Computed values

Within PET-OMat-S (machine-learned potential), 15R-carborundum (No. 160) is found to have an atomic volume of 10 Å³ per atom. Experiment gives SiC (P3m1) a volume of 10.35 Å³/atom (diffraction).
Within GGA-PBE, MnO (P42/mmc) (remark: not the ground state) is found to have an atomic volume of 12 Å³ per atom. Measurements on MnO (Fm-3m) find a volume of 10.98 Å³/atom (diffraction).
Ag3Y2In3 (P-6m2) was studied in PET-OMat-S (machine-learned potential), where its atomic volume equals 26 Å³ per atom.
Within GGA-PBE, cubic ZnMgFeH6 (No. 216) is found to have an atomic volume of 7 Å³ per atom.